First-principles data

compound & symmetry & case & experimental value & theory & remark & result \\
\hline
Ni2GeSi & Pmn21 & - & - & WC & - & density of states within about 0.2 eV of the Fermi energy 0.279 states/eV per atom \\
Nb$_2$Ta$_2$HfC$_5$ & R3m, No. 160 & - & - & r2SCAN meta-GGA & - & density of states within about 0.2 eV of the Fermi energy 0.274 states/eV per atom \\
PbAl2TiO6 & P-3m1 & - & - & MS2 & - & density of states within about 0.2 eV of the Fermi energy 0.425 states/eV per atom \\
WHfC & P3m1, No. 156 & - & - & r2SCAN meta-GGA & - & density of states within about 0.2 eV of the Fermi energy 0.244 states/eV per atom; average v$_F$ 2.325 10⁵ m/s; shear modulus (VRH average) 129.0 GPa; VRH-averaged elastic modulus E 330.9 GPa; elastic tensor component C$_{11}$ 441.4 GPa; elastic tensor component C$_{12}$ 169.0 GPa \\
B2 IrAl & Pm-3m & - & - & SCAN & doubtful & density of states within about 0.2 eV of the Fermi energy 0.214 states/eV per atom \\
CoSbO$_4$ & I$\bar{4}$m2, No. 119 & (100) biaxial strain, ε = -1.6% & - & DFT (PBE) & - & density of states within about 0.2 eV of the Fermi energy 0.351 states/eV per atom; spin polarization P close to the Fermi level -51.96 %; ΔE vs. the undeformed cell 7.020 meV per atom; average in-plane stress (σ$_{xx}$ + σ$_{yy}$)/2 (tensile > 0) -5.503 GPa \\
SnGeSe$_4$ & P2/m, No. 10 & (100) biaxial strain, ε = +3% & - & vdW-DF-cx & - & density of states within about 0.2 eV of the Fermi energy 0.253 states/eV per atom \\
HfMnPb2Si2 & C2/m & - & - & SCAN & - & density of states within about 0.2 eV of the Fermi energy 0.500 states/eV per atom; spin polarization P close to the Fermi level -24.22 %; maximum local spin moment 4.003 μ_B \\
NaCl-type AlAs & - & - & - & DFT-LDA & - & density of states within about 0.2 eV of the Fermi energy 0.428 states/eV per atom; average v$_F$ 7.395 10⁵ m/s \\
NiPtGeSi & P2$_1$/m, No. 11 & strained +2.25% in shear between [001] and [010] & - & DFT (PBE) & - & density of states within about 0.2 eV of the Fermi energy 0.372 states/eV per atom; ΔE vs. the undeformed cell 1.391 meV per atom; τ 1.323 GPa \\
half-Heusler CoNbSb & - & - & - & vdW-DF2 & doubtful: the average over energy may be far from the value at the Fermi level itself, and can even change the other way & density of states within about 0.2 eV of the Fermi energy 1.877 states/eV per atom \\
Cd4ZnO5 & R-3m & -0.8% biaxial strain in the (0001) plane & - & DFT-LDA & doubtful & density of states within about 0.2 eV of the Fermi energy 0.032 states/eV per atom \\
WMoO6 & P4/mmm & at 5 GPa & - & DFT (PBE) & doubtful & density of states within about 0.2 eV of the Fermi energy 0.061 states/eV per atom \\
SnSi$_3$C$_2$Ge$_2$ & Cm, No. 8 & - & - & LAK & - & density of states within about 0.2 eV of the Fermi energy 0.220 states/eV per atom \\
Pd$_2$Si & Fm$\bar{3}$m, No. 225 & (001) biaxial strain, ε = +1% & - & DFT (PBE) & - & density of states within about 0.2 eV of the Fermi energy 0.507 states/eV per atom; average v$_F$ 6.296 10⁵ m/s; ΔE vs. the undeformed cell -1.694 meV per atom; average in-plane stress (σ$_{xx}$ + σ$_{yy}$)/2 (tensile > 0) 0.021 GPa \\
NiPtSi$_2$ & Pmc2$_1$, No. 26 & (100) biaxial strain, ε = -3% & - & DFT (PBE) & - & density of states within about 0.2 eV of the Fermi energy 0.235 states/eV per atom; ΔE vs. the undeformed cell 18.89 meV per atom; average in-plane stress (σ$_{xx}$ + σ$_{yy}$)/2 (tensile > 0) -7.678 GPa \\
NbZrN$_2$ & P4/mmm, No. 123 & +0.75% uniaxial deformation along [100] & - & DFT (PBE) & - & density of states within about 0.2 eV of the Fermi energy 0.466 states/eV per atom; ΔE vs. the undeformed cell 0.601 meV per atom; uniaxial tensile stress (negative in compression) 2.400 GPa \\
Ni & - & - & ordered moment 0.62 μB (for Ni, neutron scattering) & PBE+SOC & - & density of states within about 0.2 eV of the Fermi energy 1.681 states/eV per atom; average v$_F$ 2.772 10⁵ m/s; maximum local spin moment 0.673 μ_B \\
B2 GaNi & - & keeping the NiAl lattice & - & DFT (PBE) & - & density of states within about 0.2 eV of the Fermi energy 0.433 states/eV per atom; average v$_F$ 7.308 10⁵ m/s; maximum local spin moment 0.000 μ_B \\
Ge3C & R3m & - & - & DFT (PBEsol) & - & density of states within about 0.2 eV of the Fermi energy 0.156 states/eV per atom; average v$_F$ 4.422 10⁵ m/s \\
ZrTaS$_3$Te & P3m1, No. 156 & - & - & PBE+D3(BJ) & - & density of states within about 0.2 eV of the Fermi energy 0.811 states/eV per atom \\
WSi$_2$ & P6/mmm, No. 191 & - & - & WC & - & density of states within about 0.2 eV of the Fermi energy 0.421 states/eV per atom; average v$_F$ 7.823 10⁵ m/s \\
gamma-TiH & P4$_2$/mmc, No. 131 & (001) in-plane biaxial strain of +3%, no out-of-plane cell relaxation & - & DFT (PBE) & - & density of states within about 0.2 eV of the Fermi energy 0.629 states/eV per atom; average v$_F$ 2.356 10⁵ m/s; ΔE vs. the undeformed cell 13.97 meV per atom; average in-plane stress (σ$_{xx}$ + σ$_{yy}$)/2 (tensile > 0) 7.228 GPa \\
C15 ScIr2 & Fd-3m & +1.6% biaxial strain in the (110) plane, other dimensions held & - & PW91 & - & density of states within about 0.2 eV of the Fermi energy 0.687 states/eV per atom \\